formula & space group & case & functional & remark & result & lab value \\
\hline
Li2VAlO4 & Pmmn & (100) surface, 8.1 Å film & GGA-PBEsol & - & net magnetic moment μ 0.25 μ_B/atom & - \\
alpha-Ti$_{2}$O$_{3}$ & - & - & DFT-LDA & doubtful & density of electronic states g(E) within roughly 0.2 eV on either side of the Fermi level 0.428 states/eV per atom & - \\
In$_{2}$ScAlN$_{4}$ & Pm, #6 & O-for-N substitution ($\mathrm{O_{N}}$) (next to 3 In and 1 Sc), x_O = 25% & GGA-PBEsol & - & computed largest gap near E$_{F}$ 0.383 eV; computed gap between the highest occupied and lowest unoccupied levels 0.000 eV & - \\
hcp Rh & P63/mmc & - & optB88-vdW & - & density of electronic states g(E) within roughly 0.2 eV on either side of the Fermi level 1.645 states/eV per atom & - \\
W & Im-3m & (111) surface, 4.6 Å film & GGA-PBE & - & electron work function 3.98 eV & work function 4.3 eV (single crystal, (111) face, thermionic emission) \\
K4IrO4 & I4/m & neutral O vacancy, 36-atom cell & GGA-PBEsol & - & total spin moment per cell 8 Bohr magnetons; maximum spin magnetic moment on a single atom 1.014 Bohr magnetons & - \\
BaSrNF & R3m, #160 & - & GGA-PBE & doubtful & lowest q = 0 optical phonon frequency ν$_{opt}$ (minus sign if imaginary) 76.25 cm⁻¹ & - \\
In$_{4}$Sb$_{3}$P & P-43m, #215 & - & GGA-PBEsol & - & volume 32.2 Å³/atom & - \\
CdZnS$_{2}$(11-20) surface & R3m, #160 & slab thickness = 11.8 Å & Stillinger-Weber (force field) & - & surface energy 1.01 J/m^2 & - \\
scheelite SrWO$_{4}$ & I4$_{1}$/a, #88 & N-for-O substitution ($\mathrm{N_{O}}$), x_N = 12.5% & PBE0 & doubtful & computed largest gap near E$_{F}$ 2.878 eV & - \\
Pb$_{2}$SO$_{5}$ & C2/m, #12 & - & r2SCAN meta-GGA & - & electron band mass 0.59 m₀ & - \\
α-GeSe & - & two-dimensional structure, 2-layer-thick film & rev-vdW-DF2 & - & energy of cleavage 0.50 J/m^2 & - \\
In$_{2}$AsSb(11-20) surface & P3m1, #156 & slab thickness = 4.5 Å & revPBE+D3(BJ) & - & computed band gap E$_{g}$ 1.64 eV & InAs0.50Sb0.50 (alloy, zinc blende, F-43m): band gap 0.11 eV (film, 5 K, magneto-infrared transmission) \\
B2 MgSc(110) surface & Pm-3m, #221 & slab thickness = 12.6 Å & GGA-PBEsol & - & surface energy 1.16 J/m^2 & - \\
2H-SiC & P63mc & (10-10) surface, 8.0 Å film, hydrogen-capped & GGA-PBE & - & ionization potential (IP) 4.98 eV & - \\
BaCd$_{2}$Sb$_{2}$(10-11) surface & P-3m1, #164 & slab thickness = 11.2 Å & GGA-PBEsol & - & ionization potential (IP) 3.89 eV & - \\